Calculated properties

Task: estimate the DD-RSH-CAM result for C<sub>6</sub>H<sub>2</sub>Br<sub>4</sub> (No. 14).
Answer: calculated minimum direct energy gap 5.878 eV

Task: estimate the HSE result for PtPdGe<sub>2</sub>S<sub>6</sub> (No. 8) (on the lattice of PdPtSi2S6).
Answer: calculated minimum direct energy gap 2.273 eV

Task: estimate the HSE result for Ba2ZnO3 (Immm).
Answer: calculated minimum direct energy gap 2.179 eV and hole conductivity effective mass (directional harmonic mean) 1.534 m_0

Task: estimate the HSE06+D3(BJ) result for C<sub>6</sub>N<sub>4</sub> (tetracyanoethylene) (No. 14) (+1.6% biaxial strain in the (010) plane).
Answer: calculated minimum direct energy gap 3.064 eV

Q: What does HSE give for gray selenium (Se)?
A: The calculated minimum direct energy gap is 1.088 eV.
In experiments on Se (P3221), the smallest direct gap is 1.95 eV (at an unstated temperature).

Q: What does GGA-PBEsol give for Sn<sub>2</sub>ZnMgO<sub>6</sub> (No. 146) (on the lattice of ZnCdSn2O6)?
A: The calculated minimum direct energy gap is 1.469 eV.

Q: What does evGW0@PBEsol give for AuCu<sub>3</sub>S<sub>2</sub> (No. 155) (+3% uniaxial strain along [0001])?
A: The calculated minimum direct energy gap is 1.819 eV.

Q: What does DFT-LDA give for SnHf<sub>2</sub>S<sub>4</sub>Se<sub>2</sub> (No. 156) (at 2 GPa)?
A: The calculated minimum direct energy gap is 1.122 eV.